First-principles data

- ordered GeS$_{0.25}$Se$_{0.25}$Te$_{0.5}$ [P4/mmm, no. 123]: r²SCAN unit-cell parameter a 4.078 angstrom, c lattice constant 11.53 angstrom, mass per unit volume 5.690 g/cc, average distance from each atom to its closest neighbor 2.837 angstrom
- TiIn2AlO6 [R3]: r²SCAN unit-cell parameter a 5.254 angstrom, c lattice constant 13.75 angstrom, mass per unit volume 6.071 g/cc, average distance from each atom to its closest neighbor 1.978 angstrom, minimum distance from In to its nearest neighbors 2.122 angstrom, largest In–ligand distance in the first coordination shell 2.309 angstrom
- Cu$_{2}$SO$_{3}$ [P2$_{1}$/c, no. 14], -0.8% (010) biaxial strain: r²SCAN unit-cell parameter a 4.207 angstrom, unit-cell parameter b 7.336 angstrom, c lattice constant 9.403 angstrom, mass per unit volume 5.065 g/cc, average distance from each atom to its closest neighbor 1.709 angstrom, minimum distance from S to its nearest neighbors 1.520 angstrom
- MgPb$_{4}$S$_{4}$Se [R3m, no. 160]: HSE06 unit-cell parameter a 4.131 angstrom, c lattice constant 51.26 angstrom, mass per unit volume 6.972 g/cc, average distance from each atom to its closest neighbor 2.886 angstrom
- SrP$_{6}$ [Fddd, no. 70]: PBEsol unit-cell parameter a 5.156 angstrom, unit-cell parameter b 10.81 angstrom, c lattice constant 19.82 angstrom, mass per unit volume 3.287 g/cc, average distance from each atom to its closest neighbor 2.370 angstrom, minimum distance from Sr to its nearest neighbors 3.020 angstrom
- TiSi$_{2}$O$_{6}$ [C2, no. 5]: r²SCAN unit-cell parameter a 9.318 angstrom, unit-cell parameter b 4.913 angstrom, c lattice constant 5.636 angstrom, mass per unit volume 2.576 g/cc, average distance from each atom to its closest neighbor 1.640 angstrom, conventional-cell β 91.03 deg
- Co$_{3}$Si [P6$_{3}$/mmc, no. 194], uniaxial strain ε = +1.5% along [1-100]: r²SCAN unit-cell parameter a 4.942 angstrom, c lattice constant 3.897 angstrom, mass per unit volume 8.337 g/cc, average distance from each atom to its closest neighbor 2.410 angstrom, minimum distance from Co to its nearest neighbors 2.410 angstrom, largest Co–ligand distance in the first coordination shell 2.475 angstrom; vs lab value: unstrained Co3Si (P63/mmc): a = 4.98, c = 4.07 Å (powder)
- TiS [P-6m2, no. 187]: PBEsol unit-cell parameter a 3.222 angstrom, c lattice constant 3.186 angstrom, mass per unit volume 4.635 g/cc, average distance from each atom to its closest neighbor 2.449 angstrom; vs lab value: a = 3.287, c = 3.21 Å (powder); TiS (hexagonal, P63/mmc): density 4.46 g/cm³ (theoretical density)
- MnFe$_{14}$Si [Cmmm, no. 65]: PBEsol unit-cell parameter a 5.560 angstrom, unit-cell parameter b 7.862 angstrom, c lattice constant 7.878 angstrom, mass per unit volume 8.340 g/cc, average distance from each atom to its closest neighbor 2.402 angstrom, minimum distance from Si to its nearest neighbors 2.407 angstrom
- Mg$_{2}$SiO$_{4}$ [P-3m1, no. 164]: r²SCAN unit-cell parameter a 5.925 angstrom, c lattice constant 4.774 angstrom, mass per unit volume 3.219 g/cc, average distance from each atom to its closest neighbor 1.767 angstrom, minimum distance from O to its nearest neighbors 1.616 angstrom, largest O–ligand distance in the first coordination shell 1.656 angstrom; vs lab value: Mg2SiO4 (forsterite, Pnma): density 3.22 g/cm³ (theoretical density)
- Ti$_{2}$IrGe$_{2}$ [P4/mbm, no. 127]: r²SCAN unit-cell parameter a 6.287 angstrom, c lattice constant 3.939 angstrom, mass per unit volume 9.240 g/cc, average distance from each atom to its closest neighbor 2.514 angstrom
- Ru2FeAl [Fm-3m]: PBEsol (remark: not the ground state) unit-cell parameter a 5.898 angstrom, mass per unit volume 9.226 g/cc, average distance from each atom to its closest neighbor 2.554 angstrom, minimum distance from Al to its nearest neighbors 2.554 angstrom, largest Al–ligand distance in the first coordination shell 2.554 angstrom